We ran scalar-relativistic r2SCAN on an isolated neutral Zn–Lu atom pair (lowest electronic state found, classical scattering, repulsive part of the potential, Zn projectile on a stationary Lu target, lab-frame energy) (remark: not checked against measurements) and found that its nuclear stopping cross-section Sn(E) at E = 137 eV is 234 eV Å², its nuclear stopping cross-section Sn(E) at E = 412 eV is 447 eV Å², its nuclear stopping cross-section Sn(E) at E = 1374 eV is 860 eV Å² and its nuclear stopping cross-section Sn(E) at E = 4121 eV is 1450 eV Å².
When BaAl2Ge2 (Pnma) (axes b < a < c) is calculated with r2SCAN, the lattice parameter a is 10.264 Å, the b-axis lattice constant is 4.275 Å and the lattice parameter c is 10.991 Å. Measurements on BaAl2Ge2 (Pnma) find a = 10.21, b = 4.276, c = 10.987 Å (diffraction, on the paper's own axes).
When a vacancy of O at the 180° domain wall on (110) in polar orthorhombic (Pca21) HfO2 (with the tetragonal pattern reversed and the polar layers in register, charge +2, defect at (0.25, 0.75, 0.25) of the non-polar parent's cell, 3-fold O site, one defect per 73 Å² of wall, wall moving with oxygen crossing the cation plane) is calculated with LDA on r2SCAN+rVV10 geometries (remark: not checked against measurements; depends on the cell's width), the total barrier to moving the same area of domain wall with no defect present is 0.271 eV.
When the (Pt_{Si} + Sn_{Si}) complex in diamond cubic Si (No. 227) (total magnetic moment 1 μB for q = +1 and 0 μB for q = 0) is calculated with DD-r2SCAN (remark: the spin is unsure; such values missed their lab check), the ΔE_rel at q = +1, initial geometry q = 0 is 0.14 eV, the Huang–Rhys factor for lattice relaxation after the charge-state change 0 → +1, evaluated in charge state +1 is 9.4, the 1D effective phonon energy ħΩ, charge +1, +1/0 CCD is 15 meV, the ΔE_rel at q = 0, initial geometry q = +1 is 0.16 eV, the Huang–Rhys factor for lattice relaxation after the charge-state change +1 → 0, evaluated in charge state 0 is 9.9 and the 1D effective phonon energy ħΩ, charge 0, +1/0 CCD is 16 meV.
When the gas-phase dissociative ionization e⁻ + InCpMe → InCp + CH3⁺ + 2 e⁻ is calculated with r2SCAN-D4//ωB97X-D3(BJ) (remark: not checked against measurements), the thermochemical threshold Eth(0 K) is 10.34 eV.
When a C atom (bonded to 2 N and C) of gaseous N,N'-diisopropylacetamidine (HiPr-amd) (isolated molecule) is calculated with RPBE ΔSCF on r2SCAN+rVV10 geometries, the C 1s CEBE (vs. vacuum, calibrated to one measured line) is 291.66 eV and the XPS chemical shift of C 1s vs. C bonded to 4 H in CH4(g) is 0.82 eV.
When an O atom (bonded to 1 In, 1 Ga and 2 Zn at 1.88 to 2.15 Å) in In-Ga-Zn oxide (amorphous, 2:3:1 metal atomic ratio) (melt-quench model no. 1, without defects) is calculated with HSE06 on r2SCAN geometries (remark: such values missed their lab check; a learned potential made the glass), the nuclear quadrupole coupling constant C_Q of ¹⁷O is 3.25 MHz.
We ran PBEsol on zinc blende GaN with B on 2.08% of the cation sites (stress-free, one quasi-random Ga47BN48 cell) (remark: not checked against measurements) and found that its total energy relative to the wurtzite structure is 10.1 meV per formula unit.
When interstitial O in YAl3N4 (Cm) (an ordered alloy) is calculated with r2SCAN, the minimum O–N interatomic distance in charge state 0 is 1.53 Å and the minimum O–Al interatomic distance in charge state -2 is 1.74 Å.
When In,Ta-codoped polar orthorhombic Hf0.5Zr0.5O2 (Pca2₁) with 3.12% In and 3.12% Ta on the cation sites (zero external stress, single Hf15Zr15InTaO64 SQS cell, concerted ferroelectric switching via tetragonal geometry) is calculated with r2SCAN+rVV10, the mean anion displacement relative to the cations is 0.572 Å and the average effective charge carried by an anion during switching is -1.96 e.
When oxygen vacancy in amorphous mixed In–Ga oxide, metal ratio In:Ga = 1:2 (180-atom cell, configuration 1, Fermi energy at the conduction band edge, ½O2 reference) is calculated with r2SCAN (remark: a learned potential made the glass; not checked against measurements), the formation energy at the most stable site in charge state 0 is 2.82 eV.
We ran r2SCAN+rVV10 on a free-standing (001) film of 6 cation layers cut from β (C2/m) Ga2O3 (indexed on a 12.2 × 3.0 × 5.8 Å cell, bare) (remark: not checked against measurements) and found that its effective coordination number (ECN) in cation layer 1 from the surface, top and bottom averaged is 4.1, its effective coordination number (ECN) in cation layer 2 from the surface, top and bottom averaged is 4.9 and its effective coordination number (ECN) in cation layer 3 from the surface, top and bottom averaged is 4.9.
When the gas-phase dissociative electron attachment e⁻ + GeMe3(NHtBu) → GeMe3⁻ + NHtBu is calculated with PBE0-D3(BJ)//ωB97X-D3(BJ) (remark: not checked against measurements), the thermochemical threshold Eth(0 K) is 2.27 eV.
We ran B2GP-PLYP-D3(BJ)//ωB97X-D3(BJ) on gaseous Hf(MeCp) (name: (methylcyclopentadienyl)hafnium) (remark: not checked against measurements; a ground state's spin is unsure; spin-contaminated; more diffuse functions might bind the anion more) and found that its anion vertical detachment energy is 0.27 eV.
We ran r2SCAN on a Ga dangling bond (backed by two As and one O) with added H near the interface of Al2O3 on cation-terminated In0.5Ga0.5As(001) (depth 0.3 Å in In0.5Ga0.5As from interface 2, between its lower cation-terminated (001) face and Al2O3) (remark: one site in one model; shallow levels aren't counted; a lower structure may be missing) and found that its q (E_VBM ≤ EF ≤ E_CBM, In0.5Ga0.5As) is 0.00 e.
We ran r2SCAN+rVV10 on Cs adatom on free-standing graphene with a divacancy having 4 edge C atoms substituted by N (TS for passing through the sheet) and found that its deformation energy of the sheet is 4.98 eV.
When the aqueous cleavage of the Si-Br bond of SiH3-Br by HF (3 further explicit waters, etchant at 1 mol/L, associative path) is calculated with B3LYP-D4/C-PCM (remark: this method missed its lab check), the Gibbs free energy increase at 25 °C between the two points that define the ωB97M-V barrier is 28.7 kJ/mol.
When polar orthorhombic (Pca21) Hf0.5Zr0.5O2 with Ga on 6.25% of the cation sites and compensating vacancies on 1.56% of the O sites ((001) film at -1% biaxial strain, one quasi-random Hf15Zr15Ga2O63 cell, single domain, axis 1 the long one and 3 along the polarization as counted from fluorite) is calculated with PBEsol (remark: not checked against measurements), the C11 is 366 GPa, the C22 is 386 GPa, the C33 is 397 GPa, the C23 is 140 GPa, the C13 is 116 GPa and the C12 is 162 GPa.
When the reaction Ru(EtCp)* + O* → Ru* + cyclo[C(CH2CH3)(O)CHCHCHCH]* on Ru(0001) is calculated with rev-vdW-DF2 (remark: this method puts whole depositions too far uphill), the reaction energy at infinite separation of the adsorbed species is 1.47 eV.
We ran harmonic transition-state theory on rev-vdW-DF2 on AlClI* → AlI* + Cl* on Al/Sc-terminated Al3Sc(111) (remark: this method missed its lab check on barriers) and found that its log10 of the forward rate constant in s⁻¹ at 200 °C is 10.1, its log10 of the forward rate constant in s⁻¹ at 300 °C is 10.5, its log10 of the forward rate constant in s⁻¹ at 400 °C is 10.8 and its log10 of the reverse reaction rate per site in s⁻¹ at unit coverages and 300 °C is 10.3.
We ran rev-vdW-DF2 on Al(acac)(CH3)2 adsorbed on Al/Ir-terminated IrAl(110) (acac: acetylacetonate) (remark: this method missed its lab check on binding energies; a bond is so stretched that an adsorbate may be little more than its pieces) and found that its adsorption free energy in the harmonic approximation at 200 °C and 10 Pa is -0.13 eV, its adsorption free energy in the harmonic approximation at 300 °C and 10 Pa is 0.25 eV and its adsorption free energy in the harmonic approximation at 400 °C and 10 Pa is 0.62 eV.
We ran DD-PBE0 on r2SCAN geometries on an extra Na atom in amorphous Zn2SiO4 (charge +1, mean over cells) (remark: not checked against measurements; a learned potential made the glass; may be too low, as a lower state was found) and found that its diffusion barrier for 10 Å of travel starting at the global-minimum site is 1.98 eV.
We ran PBE0-D3(BJ) on r2SCAN+rVV10 geometries on the reaction Si-O + HF → Si-F + H-O of one molecule with one Si-O bond in amorphous Si2N2O (at one 1.64 Å bond picked as typical, with the attacked Si bonded to 1 O and 3 N, and the leaving O to 2 Si at an angle of 122° to the bond) (remark: a learned potential made the glass; the highest of 2 saddles; the attacked bond doesn't fully break; a higher saddle may lie on the way) and found that its computed HOMO–LUMO gap of the transition-state cell at Γ is 5.79 eV.
When an O atom (bonded to 1 In and 2 Ga; 3.07 Å from the defect) at an O vacancy holding two H (charge 0; as two H on metals; the missing O was bonded to 2 Ga and 1 Zn; nearest metals Ga at 1.7 Å, Ga at 1.9 Å, Zn at 2.0 Å, Zn at 3.8 Å and In at 3.9 Å) in amorphous InGaZnO4 is calculated with r2SCAN (remark: not checked against measurements; a learned potential made the glass; with the core hole its sign may differ), the initial-state ΔBE(O 1s) vs. the O mean in the defect-free film is 0.44 eV and the initial-state O 1s core-level binding energy shift relative to the same atom in the defect-free structure is 0.08 eV.
When wurtzite AlN ((0001) film at -2% biaxial strain, single domain) is calculated with r2SCAN (remark: not checked against measurements), the out-of-plane d33,f of a substrate-clamped film is 2.56 pm/V.
When a bilayer of PtSSe (S-Pt-Se from the bottom) on H-MoTe2 sliding from AbA BcA to AbA CaB stacking (stacking listed bottom to top, anions in uppercase, layers strained to a common in-plane lattice constant) is calculated with optB86b-vdW (remark: not checked against measurements; sensitive to the choice of valence shells), the interlayer binding energy (in AbA BcA stacking) is 26.51 meV/Å², the sliding barrier (out of AbA BcA stacking) is 40.27 meV per unit cell, the sliding barrier per area (out of AbA BcA stacking) is 3.651 meV/Å², the interlayer slip barrier from AbA CaB stacking is 17.45 meV per unit cell and the peak interlayer shear stress (out of AbA BcA stacking) is 832 MPa.
When the reaction O-H* + MoCl5 → O-MoCl4* + HCl at a full inhibitor layer of trimethoxy(propyl)silane (bound by Si(nPr)(OMe)3 + H* → SiC5H13O2* + CH4O; 1.8 per nm²) on TiN(111), with a full layer of O in the places of the next N, and H on one O in three (1.62 nm² cell, gas at 10 Pa) is calculated with transition-state theory on optB88-vdW//r2SCAN+rVV10 (remark: not checked against measurements; each molecule is taken to wait as the bound ion; with estimated vibrations), the Ea for desorption of the gaseous product (Arrhenius, 400 °C) is 0.30 eV and the common logarithm of k_des in s⁻¹ for the volatile product at 400 °C is 12.4.
We ran rev-vdW-DF2 on r2SCAN+rVV10 geometries on one In atom on free-standing monolayer h-BN with a single B vacancy (remark: not checked against measurements; leaving the opening costs more) and found that its penetration barrier through the sheet from the landing site is 1.35 eV.
We ran PBEsol + Boltzmann transport on C11b MoSi2(110) roughened by a half-monolayer strip of its own atoms between two straight steps (terrace width of about 11.8 Å, 106 Å² surface unit cell) (remark: the same calculation in r2SCAN missed its lab check on pure metals) and found that its diffusivity of surface scattering, 1 - p (0 if perfectly specular) is 0.224, its (ρ_film − ρ0)·t/2 for a thick film with two identical surfaces, averaged over current directions is 18.10 μΩ cm nm, its Δρ∥·t per surface in the large-thickness limit (current parallel to the steps, along [1-1-1]) is 10.54 μΩ cm nm and its added resistivity times thickness per surface of a thick film (current perpendicular to [1-1-1], across the steps) is 25.47 μΩ cm nm.
We ran r2SCAN+rVV10 on the reaction Hf(OtBu)4 → C16H35HfO4* + H* (by C-H scission; Hf(OtBu)4 = tetrakis(tert-butoxo)hafnium) at a full inhibitor layer of bis(dimethylamino)dimethylsilane (bound by SiMe2(NMe2)2 → SiC4H12N* + C2H6N*; 1.3 per nm²), less one molecule per cell, on pristine W(110) (lateral cell area: 1.48 nm²) (remark: not checked against measurements) and found that its transition-state energy relative to the separated reactants is -0.57 eV, its ΔETS = ETS(with inhibitor) − ETS(without inhibitor), best site on each surface is 2.34 eV and its final-state energy with products adsorbed, relative to reactants at infinite separation is -1.95 eV.
We ran LDA on wurtzite AlN with B on 8.33% of the cation sites ((0001) film at +2% biaxial strain, one quasi-random Al44B4N48 cell) (remark: the same calculation in r2SCAN+rVV10 missed its lab check) and found that its high-frequency relative permittivity ε∞ perpendicular to c is 4.59 and its extraordinary component of the high-frequency dielectric tensor, E ∥ c is 4.76.
When the asymmetric 44.4° grain boundary (1 -11 5)/(-1 -1 1) (Σ21) in fcc Rh is calculated with LAK + Landauer transport (remark: the same calculation in r2SCAN missed its lab check), the resistance-area product is 0.427 fΩ m², the mean probability of electron backscattering into the (1 -11 5) grain for incidence from that grain is 51.1 %, the mean probability of electron backscattering into the (-1 -1 1) grain for incidence from that grain is 48.0 % and the Landauer–Büttiker conductance per unit area is 1.161 ×10¹⁵ S/m².